DFT results

## calcite-type AlBO3 [R-3c], compare: mixture
LDA results
V0 (LDA): 7.71 Å^3/atom
formation energy in the local density approximation: -3.085 eV/atom
measured: volume 7.91 Å³/atom (diffraction)

## TiRu3O6 [R3], compare: mixture
LDA results
V0 (LDA): 9.91 Å^3/atom
formation energy in the local density approximation: -1.663 eV/atom

## Sr3NiPt5 [P-3m1], compare: mixture
LDA results
V0 (LDA): 18.34 Å^3/atom
formation energy in the local density approximation: -0.783 eV/atom

## NaNbO3 [Fd-3m, cubic], compare: structure
LDA results
V0 (LDA): 13.67 Å^3/atom
formation energy in the local density approximation: -2.680 eV/atom
measured: NaNbO3 (Pbcm): volume 11.88 Å³/atom (diffraction), formation enthalpy -1315.9 kJ/mol, or -2.7277 eV/atom (298 K)

## HfCo2Bi [Fm-3m], compare: mixture
LDA results
V0 (LDA): 14.94 Å^3/atom
formation energy in the local density approximation: -0.050 eV/atom
largest atomic magnetic moment in the local density approximation: 0.00 μ_B

## FeCoAu2 [P4/mmm, tetragonal], compare: mixture
LDA results
V0 (LDA): 13.70 Å^3/atom
formation energy in the local density approximation: 0.275 eV/atom
largest atomic magnetic moment in the local density approximation: 2.86 μ_B

## LaCo4B [P6/mmm, hexagonal], compare: mixture
LDA results
V0 (LDA): 12.03 Å^3/atom
formation energy in the local density approximation: -0.243 eV/atom
largest atomic magnetic moment in the local density approximation: 1.46 μ_B